DFT results

LDA run on 1T-TiSSe finished: volume = 19 Å³ per atom
PBEsol run on TiAl2 in No. 65 finished: volume = 16 Å³ per atom [observed: volume 16.09 Å³/atom (diffraction)]
PBEsol run on Mn2ZnAl in No. 123 finished: volume = 13 Å³ per atom
PBE run on HfZrVRe3 in No. 186 finished: volume = 17 Å³ per atom
r2SCAN run on cubic ceria finished: volume = 13 Å³ per atom [observed: volume 13.20 Å³/atom (diffraction)]
PET-OMat-S (machine-learned potential) run on rock salt vanadium carbide in No. 225 finished: volume = 9 Å³ per atom [observed: volume 9.14 Å³/atom (diffraction)]
PET-MAD-S 1.6 (machine-learned potential) run on CsSrBrCl2 in No. 99 finished: volume = 39 Å³ per atom
PBE run on Zn4HfSnO8 in No. 216 finished: volume = 12 Å³ per atom
PET-OMat-S (machine-learned potential) run on Si7C in No. 215 finished: volume = 18 Å³ per atom
PBEsol run on PtNiGe2 in No. 99 finished: volume = 14 Å³ per atom
PBEsol run on Nb2WMo2 in No. 12 finished: volume = 16 Å³ per atom
PET-OMat-S (machine-learned potential) run on Ni2AsBi in P-6m2 finished: volume = 17 Å³ per atom
PBE run on HfZrSn2O8 in No. 82 finished: volume = 12 Å³ per atom
PBEsol run on TeSe in No. 5 finished: volume = 28 Å³ per atom
MACE-MPA-0 (machine-learned potential) run on L10 AgPd in P4/mmm finished: volume = 17 Å³ per atom
MACE-MPA-0 (machine-learned potential) run on titanium monoxide in No. 189 finished: volume = 10 Å³ per atom [observed: TiO (Fm-3m): volume 9.11 Å³/atom (diffraction)]